Computed values

Compound  Space group  System  Theory  Remark  Result  experiment
Hf4ZnSn  C2/m  (010) surface, 3.6 Å film  GGA-PBE  -  work function φ 3.60 eV  -
In3P2As  Imm2  -  HSE  -  theoretical bandgap energy 0.90 eV  -
GeSb2Se2Te2  -  I_Te (3-fold site) in a sheet, 1 in every 8 substituted  GGA-PBE  -  lattice parameter a 4.200 angstrom; separation of the outermost nuclei along the surface normal 10.64 angstrom; average nearest-neighbor distance at the 3-coordinate dopant site 3.012 angstrom; relative variation of the area per atom 2.771 %  -
rhombohedral Pb5SSe2Te2  R3m  (010) slab, slab thickness = 8.8 Å  GGA-PBEsol  -  specific surface energy 0.34 J/m^2  -
orthorhombic LaLuO3 (lanthanum lutetium oxide)  Pnma  (001) slab, slab thickness = 5.8 Å  GGA-PBEsol  -  theoretical bandgap energy 3.07 eV  LaLuO3 (Pnma): optical gap = 5.6 eV (at an unstated temperature, on a single crystal)
alpha-TiPt  -  -  MEAM (force field)  -  cell volume per atom 15.8 Å³/atom  TiPt (Pm-3m): volume = 16.26 Å³/atom (diffraction)
hexagonal lanthanum chloride  -  (0001) slab, slab thickness = 6.5 Å  GGA-PBEsol  -  electron affinity χ 3.02 eV  -
Al5PAs4  I-4  (100) surface, 17.8 Å film  GGA-PBEsol  -  theoretical smallest direct gap 0.631 eV  -
NaS  P31m  neutral Na interstitial, 36-atom cell  rSCAN  -  largest single-site spin moment (m_max) 0.051 μB  -
tetragonal VTaC2  P4/mmm  -  GGA-PBEsol  doubtful: it includes the strain energy of another functional's geometry  ΔHf -0.53 eV/atom  -
monoclinic InAl2AsSb2  Cm  -  r²SCAN  -  lattice parameter a 14.38 angstrom; b 4.330 angstrom; lattice constant c 6.132 angstrom; mass density 4.675 g cm⁻³; mean nearest-neighbour (NN) spacing 2.575 angstrom; β (conventional cell) 114.9 °  -
Hf4PtCd  -  (100) surface slab, ~12 Å thick ({001} of the parent tetragonal lattice), outermost Hf replaced by Nb  GGA-PBE  -  work function φ 4.06 eV  -